First-principles data

| compound | symmetry | case | method | remark | result | experiment |
|---|---|---|---|---|---|---|
| AlSrLiF₆ (LiSAF) | - | - | rev-vdW-DF2 | - | cell volume per atom 12.9 Å³ per atom | - |
| Mn₂BaAs₂ | I4/mmm | - | vdW-DF-cx | - | formation energy -0.69 eV per atom | - |
| rutile MnF₂ | - | - | LAK | - | spin contribution to the Mn magnetic moment 4.24 μB | ordered moment 5 μB (rutile, for Mn) |
| orthorhombic CdCu₂GeS₄ | - | - | rVV10 | - | formation energy -0.44 eV per atom | - |
| mullite-type Mn₂BiO₅ | - | - | revPBE+D3 | D3 may have made this false | elastic stiffness c33 266 GPa; elastic stiffness c44 78.3 GPa; elastic stiffness c66 67.3 GPa | - |
| rock-salt NaF | - | - | r²SCAN+D4 | - | TO phonon frequency at Γ 265 cm-1 | zone-centre TO phonon 247 cm⁻¹ (infrared absorption) |
| orthorhombic perovskite FeSmO₃ | - | - | rev-vdW-DF2 | 4f levels left out | calculated smallest direct gap 0.50 eV | optical gap 2.06 eV |
| rhombohedral CsGeBr₃ | - | geometry from r2SCAN plus rVV10 nonlocal correlation | G0W0 and the Wannier-Mott model, for the lowest exciton, which may be dark or indirect | with the binding by the Wannier–Mott model | calculated optical band gap 2.16 eV | - |
| SrO2 | I4/mmm | - | MS2 | - | formation energy -2.01 eV per atom | formation enthalpy -633.4 kJ/mol (298 K) |
| chalcopyrite CdGeP₂ | - | using the r²SCAN-relaxed structure | PBE0 | - | calculated smallest direct gap 2.29 eV | band gap 1.8 eV |
| Bi₂Cs₃I₆Cl₃ | P3̄m1 | - | r²SCAN0 | - | calculated E_gap 3.62 eV | band gap 2.07 eV |
| monoclinic Ga2S3 | Cc | - | BEEF-vdW | - | unit cell dimension a 11.473 angstrom; lattice constant b 6.570 angstrom; c lattice constant 7.168 angstrom; interaxial angle β 121.04 deg | a = 11.127, b = 6.412, c = 7.038 Å (monoclinic alpha'-Ga2S3, 300 K, powder XRD, on the paper's own axes) |
| β-tungsten oxide (W₁₀O₂₉) | - | - | rev-vdW-DF2 | - | formation energy -2.27 eV per atom | formation enthalpy -16200 kJ/mol for W20O58 (monoclinic) |
| wurtzite CdSe | P6₃mc | - | GGA-PBE | - | high-frequency dielectric constant 7.76 | electronic permittivity 6.1 |
| cubic Laves phase Rh₂Ho | - | - | revPBE | - | unit cell dimension a 7.562 angstrom | a = 7.426 Å (C15 Cu2Mg type) |
| CeCu2Si2 | I4/mmm | - | PBE+D3 | - | net magnetic moment μ 0.00 Bohr magnetons per atom | - |